Calculated properties

Compound  Space group  System  Method  Remark  Result  measured
rhombohedral Ta5TiGe3  R3, No. 146  +0.8% biaxial strain in the (0001) plane  HSE06  -  mean density of states in a window of roughly ±0.2 eV centred on EF 0.343 states/eV per atom; energy difference ΔE with respect to the unstrained lattice 1.367 meV per atom; half-trace of the in-plane stress tensor (compression negative) 1.296 GPa  -
orthorhombic Ni4Co3Fe  Immm, No. 71  -  r2SCAN  -  average volume per atom 10.8 Å³/atom  -
MgAl2Se4  Ima2  C2 order  HSE06  -  formation energy per atom -1.10 eV/atom  -
tetragonal CoAgCuCa2O2S2  I-4m2, No. 119  -  PBEsol+SOC  -  magnetic moment 0.20 μB/atom  -
LuRh2Ni  P4/mmm  -  PBEsol  -  formation energy per atom -0.43 eV/atom  -
Cs3RbK2As2  P3m1  -  r2SCAN  -  average volume per atom 43.6 Å³/atom  -
monoclinic InHg2AgS4  Cm, No. 8  -  TASK  -  photon energy at which the absorption coefficient reaches 10 μm⁻¹ 2.654 eV; reflectivity at 589 nm 20.17 %; optical constant n at 589 nm 2.585; optical extinction coefficient at a wavelength of 589 nm 0.315; optical constant n at 193 nm 2.191; optical extinction coefficient at a wavelength of 193 nm 0.968  -
α-PbO2-type SnO2  Pbcn  -3% biaxial strain in the (100) plane  SOGGA  -  average volume per atom 11.6 Å³/atom  unstrained SnO2 (P42/mnm): volume = 11.92 Å³/atom (diffraction)
monoclinic GaZnLa  C2/m, No. 12  -  PBEsol  -  formation energy per atom -0.55 eV/atom  -
hexagonal AgCo7  P-6m2, No. 187  -1.2% uniaxial strain along [11-20]  MACE-MPA-0 (machine-learned potential)  -  average volume per atom 11.8 Å³/atom  -
trigonal Co3Pt2Si4  P3m1, No. 156  -  r2SCAN  -  formation energy per atom -0.22 eV/atom  -
tetragonal HgPd2MgSr  I-4m2, No. 119  -  r2SCAN+SOC  -  mean density of states in a window of roughly ±0.2 eV centred on EF 0.358 states/eV per atom  -
monoclinic NbVO4  C2/c, No. 15  -  PBEsol  -  magnetic moment 0.33 μB/atom  -
trigonal CrV6Ge  P-3, No. 147  -  r2SCAN  -  formation energy per atom -0.18 eV/atom  -
Ba2Bi2O5  P21/c  at 1.5 GPa  r2SCAN  -  average volume per atom 18.3 Å³/atom  -
UCo5Si3  P4/mmm  -  PBEsol  -  average volume per atom 12.4 Å³/atom  -
monoclinic CuLa2Si2  C2/m, No. 12  -  vdW-DF-cx  -  calculated band gap 0.00 eV  -
hexagonal Pb3RuY3Ge2  P-62m, No. 189  -  optB88-vdW  -  mean density of states in a window of roughly ±0.2 eV centred on EF 0.490 states/eV per atom  -
Ru2NiSn  P4/mmm  -  LDA  without LO-TO splitting  highest optical phonon frequency at Γ 280 cm⁻¹  -
rhombohedral CdHgSTe  R3m, No. 160  +1% biaxial strain in the (0001) plane  PET-OMat-S (machine-learned potential)  without LO-TO splitting  highest optical phonon frequency at Γ 239 cm⁻¹  -
Ni2SiO4  Fd-3m  -  r2SCAN  -  calculated band gap 2.32 eV  -
cubic ZnPtNbLi  F-43m, No. 216  -  LDA (VWN)  -  directional harmonic mean hole mass ⟨1/mh*⟩⁻¹ 0.209 m₀  -
tetragonal Zn5Pd4Rh  P4/mmm, No. 123  +1% uniaxial strain along [001]  MACE-MPA-0 (machine-learned potential)  -  energy difference ΔE with respect to the unstrained lattice 0.133 meV per atom; σ_uniaxial (tensile > 0) 0.280 GPa  -
monoclinic Nb2CaS6  C2/m, No. 12  -  MACE-MPA-0 (machine-learned potential)  -  average volume per atom 24.6 Å³/atom  -
orthorhombic Au2PbSiSe4  I222, No. 23  -  MS0  -  effective mass of electrons 0.53 m₀  -
rhombohedral ZrNa2TeO6  R-3, No. 148  -  PBEsol  -  effective mass of electrons 0.52 m₀  -
monoclinic silicon diselenide (SiSe2)  P2_1/c, No. 14  on the lattice of SiS2  M11  -  calculated band gap 6.73 eV  unstrained SiSe2 (phase not stated): band gap = 2.4 eV
orthorhombic Li4Rb3KTe4  Amm2, No. 38  -  HSE06  -  average volume per atom 31.9 Å³/atom  -
Cs4RbKBi2  P-62m  -  PBEsol  -  average volume per atom 52.3 Å³/atom  -
tetragonal TaBe12  I4/mmm, No. 139  -  r2SCAN  -  average volume per atom 8.6 Å³/atom  -
Ru5Ni3  Im-3m  -  MS-B86bl  doubtful: it includes the strain energy of another functional's geometry  formation energy per atom 0.38 eV/atom  -
Al4SnGeTe2  I-4  +1.2% uniaxial strain along [110]  HSE06  -  lattice parameter c 12.20 Å; theoretical density 4.013 g/cm3; average nearest-neighbor distance 2.562 Å; minimum first-shell distance around Ge 2.471 Å; maximum first-shell bond length around germanium 2.478 Å; average transverse strain -0.283 %  -